Calculated properties

Compound  Space group  Theory  Remark  Average volume per atom [Å3/atom]  observed
tetragonal BaTiO3  P4mm  PBEsol+U  -  12.8  volume 12.86 Å³/atom (diffraction)
Pb4SnS5  R-3m  PET-OMat-S (machine-learned potential)  -  26.6  -
zinc blende gallium(III) arsenide  -  PBEsol  -  23.0  volume 22.59 Å³/atom (diffraction)
Nb1 Ti1  Cmmm  PBEsol  -  16.9  -
Al4 Co3 Ni1  Im$\bar{3}$m  LDA  doubtful  11.1  -
K2AgNbS4  Fddd  PBE  -  29.0  volume 27.62 Å³/atom (diffraction)
As1 In4 P2 Sb1  P$\bar{4}$2m  LAK  -  30.0  -
AlCu  P4/mmm  PBEsol  -  13.1  AlCu (C2/m): volume 14.03 Å³/atom (diffraction)
Au6 Cd1 S6 Zr1  R3  PBEsol  -  23.3  -
Al1 Ga3 Sb4  Cm  PBEsol  -  28.7  -
Cd1 Sr1  Pm$\bar{3}$m  SevenNet-0 (machine-learned potential)  -  34.0  volume 32.07 Å³/atom (diffraction)
Al2 As2 Ga1 P1  P3m1  r2SCAN  -  22.0  -
Ta2NbCN2  P3m1  MACE-MPA-0 (machine-learned potential)  -  11.1  -
Mg2 O6 Si1 Ti1  Cm  PBE  -  10.1  -
Mo1 O2 S6 W3  Cm  PET-MAD-S 1.6+D3(BJ) (machine-learned potential)  -  16.6  -
Ge1 Mg1 O2  P2$_1$/m  PBE+D3(BJ)  -  13.8  -
wurtzite magnesium telluride  -  PBE  -  34.5  volume 33.00 Å³/atom (diffraction)
2H-TaS2  P63/mmc  PBE+D3(BJ)  -  18.9  volume 19.18 Å³/atom (diffraction)
O8 Si2 Sn1 Ti1  P3m1  PBEsol  -  21.5  -
In1 Mg1 Ru1 Zr1  P4mm  PBEsol  -  18.8  -
baddeleyite-type NbNO  P21/c  PET-OMat-S (machine-learned potential)  -  11.1  volume 10.65 Å³/atom (diffraction)
Cu1 In1 S1 Se1  Cc  PBE  -  23.6  -
ThCr2Si2-type BaZn$_2$P$_2$  -  PET-MAD-S 1.6 (machine-learned potential)  -  21.2  volume 21.37 Å³/atom (diffraction)
disilicon dinitride oxide  Cmc2$_1$  PET-OMAD-S (machine-learned potential)  -  12.0  volume 11.81 Å³/atom (diffraction)